Calculated properties

Ga3Al4P6Bi (R3m) by PET-MAD-S 1.6 (machine-learned potential) => mean atomic volume 21.8 Å3/atom
ordered Cd0.5Hg0.5Se0.5Te0.5 (Pm) by N12 => mean atomic volume 32.0 Å3/atom
BiMg2Li3O6 (C2/m) by HISS+SOC => mean atomic volume 9.7 Å3/atom
RuPtO4 (Cmmm), -1.2% biaxial strain in the (001) plane by SevenNet-0 (machine-learned potential) => mean atomic volume 11.0 Å3/atom
ordered Sn0.3Si0.7 (I-4m2), -1.5% equibiaxial strain in (001) by MS1 => mean atomic volume 23.5 Å3/atom
ZnAgPd (I4mm) by r2SCAN meta-GGA => mean atomic volume 15.2 Å3/atom
calcite-type GaBO3 by DFT-LDA => mean atomic volume 8.5 Å3/atom; vs lab value: volume = 8.53 Å³/atom (100 K, diffraction)
Si2CGe (I-42d), -0.75% biaxial strain in the (001) plane by PET-OMat-S (machine-learned potential) => mean atomic volume 15.0 Å3/atom
ordered Hg0.8Cd0.2S (I-4m2) by PET-OMAD-S (machine-learned potential) => mean atomic volume 25.2 Å3/atom
ZrGeO4 (I41/a) by rigid-ion Morse (force field) => mean atomic volume 10.5 Å3/atom; vs lab value: volume = 10.41 Å³/atom (diffraction)
MgSe2 (R-3m), +1.2% equibiaxial strain in (0001) by AM05 => mean atomic volume 25.2 Å3/atom
BaZn2SiSn (I4mm) by SevenNet-0 (machine-learned potential) => mean atomic volume 23.9 Å3/atom